Simulation summary

MACE-MPA-0 (machine-learned potential) run on KOsAlH6 (space group P312) (remark: without LO-TO splitting) finished: highest zone-center phonon = 1970 cm⁻¹
MACE-MPA-0 (machine-learned potential) run on Mg3Y4Fe2 (space group P2/m) (remark: without LO-TO splitting) finished: highest zone-center phonon = 247 cm⁻¹
SevenNet-l3i5 (machine-learned potential) run on orthorhombic B₂CoMo (space group Pnma) (remark: without LO-TO splitting) finished: highest zone-center phonon = 863 cm⁻¹
SevenNet-0 (machine-learned potential) run on orthorhombic Ca₄Pd₃Zn (space group Pmm2) (remark: without LO-TO splitting) finished: highest zone-center phonon = 171 cm⁻¹
PBEsol run on AlZr4In5 (space group P4/mmm) (remark: without LO-TO splitting) finished: highest zone-center phonon = 194 cm⁻¹
PBEsol run on monoclinic caesium uranyl chloride (Cs₂UO₂Cl₄) (space group C2/m), (010)-plane biaxial strain: +4.5% (remark: without LO-TO splitting) finished: highest zone-center phonon = 881 cm⁻¹; vs experimental value: unstrained Cs2UO2Cl4 (C2/m): highest zone-centre phonon 922 cm⁻¹ (infrared spectroscopy)
r2SCAN+rVV10 run on HfVS2Se2 (space group P-3m1) (remark: without LO-TO splitting) finished: highest zone-center phonon = 344 cm⁻¹
PET-OMat-S (machine-learned potential) run on tetragonal B₄CrMoNb₄ (space group P4/m) (remark: without LO-TO splitting) finished: highest zone-center phonon = 638 cm⁻¹
HSE03 run on tetragonal AgGa₂Pd (space group P4/mmm) (remark: without LO-TO splitting) finished: highest zone-center phonon = 177 cm⁻¹
SevenNet-l3i5 (machine-learned potential) run on rhombohedral CrN₄Nb₃ (space group R3̄m) (remark: without LO-TO splitting) finished: highest zone-center phonon = 562 cm⁻¹
MACE-MPA-0 (machine-learned potential) run on HfZr3Co4 (space group Pmmm) (remark: without LO-TO splitting) finished: highest zone-center phonon = 173 cm⁻¹
MACE-MPA-0 (machine-learned potential) run on monoclinic CuTa₂W₅ (space group Pm) (remark: without LO-TO splitting) finished: highest zone-center phonon = 180 cm⁻¹
SevenNet-0 (machine-learned potential) run on tetragonal AlAsCo₂Ta₂ (space group I4̄2d) (remark: without LO-TO splitting) finished: highest zone-center phonon = 272 cm⁻¹
PET-OMat-S (machine-learned potential) run on trigonal Pd₂RuSi₅Ti (space group P3m1) (remark: without LO-TO splitting) finished: highest zone-center phonon = 315 cm⁻¹
r²SCAN run on tetragonal AsCoRh₂ (space group I4/mmm) (remark: without LO-TO splitting) finished: highest zone-center phonon = 251 cm⁻¹
PBEsol run on tetragonal Co₂SnTi (space group P4/mmm), (001)-plane biaxial strain: +1% (remark: without LO-TO splitting) finished: highest zone-center phonon = 275 cm⁻¹